Computed values

GdOF (Pm) / the learned potential PET-OMATPES, at its own relaxed structure and not DFT's / equilibrium volume predicted by a machine-learned interatomic potential: 21.55 A^3/atom / formation energy ΔE_f with structures relaxed and evaluated by a machine-learned interatomic potential: -3.926 eV per atom / ΔE_MLIP vs. competing phases (all phases MLIP-relaxed): 197 meV/atom [measured: GdOF (R-3m): formation enthalpy -1201 kJ/mol (powder, 298 K, oxide melt drop solution calorimetry)]
Ti2CuO5 (Cc) / the learned potential PET-MAD, at its own relaxed structure and not DFT's / equilibrium volume predicted by a machine-learned interatomic potential: 10.20 A^3/atom / formation energy ΔE_f with structures relaxed and evaluated by a machine-learned interatomic potential: -2.597 eV per atom / ΔE_MLIP vs. competing phases (all phases MLIP-relaxed): 87 meV/atom
Mg3V4O11 (P-1) / the learned potential PET-OMATPES, at its own relaxed structure and not DFT's / equilibrium volume predicted by a machine-learned interatomic potential: 13.06 A^3/atom / formation energy ΔE_f with structures relaxed and evaluated by a machine-learned interatomic potential: -2.633 eV per atom / ΔE_MLIP vs. competing phases (all phases MLIP-relaxed): 115 meV/atom
Zr2Sc3Cu4S10 (Cm) / the learned potential PET-MAD, at its own relaxed structure and not DFT's / equilibrium volume predicted by a machine-learned interatomic potential: 19.23 A^3/atom / formation energy ΔE_f with structures relaxed and evaluated by a machine-learned interatomic potential: -1.483 eV per atom / ΔE_MLIP vs. competing phases (all phases MLIP-relaxed): 52 meV/atom